crystal & space group & method & calculated E$_{g}$ [eV] & lab value \\
\hline
tetragonal CsCd$_{2}$As$_{4}$ & I4/mmm, No. 139 & r²SCAN & 0.0 & - \\
CrB-type CaSi & Cmcm, No. 63 & r²SCAN & 0.0 & - \\
rhombohedral Rh$_{3}$InSnSe$_{2}$ & R-3m, No. 166 & r²SCAN & 0.0 & - \\
rhombohedral TlZn(CN)$_{3}$ & R-3c, No. 167 & HSE & 4.8 & - \\
monoclinic CsLiHf$_{2}$S$_{5}$ & C2/m, No. 12 & HSE & 2.5 & - \\
NaLaSnSe4 & P21 & r²SCAN & 2.1 & - \\
trigonal InSiTe$_{3}$ & P-31m, No. 162 & HSE & 0.9 & - \\
trigonal Na$_{2}$Al$_{2}$O(BO$_{3}$)$_{2}$ & P-3m1, No. 164 & HSE & 5.3 & - \\
Cs3AsO4 & Imm2 & PBE0 & 5.7 & - \\
orthorhombic BaTi$_{2}$O$_{5}$ & Pnma, No. 62 & HSE & 4.5 & BaTi2O5 (C2): band gap = 3.4 eV (single crystal, optical absorption edge) \\
monoclinic Ca$_{3}$In$_{2}$N$_{4}$ & C2/c, No. 15 & DD-RSH-CAM with spin-orbit coupling & 2.1 & - \\
ScMg3 & Fm-3m & r²SCAN & 0.0 & - \\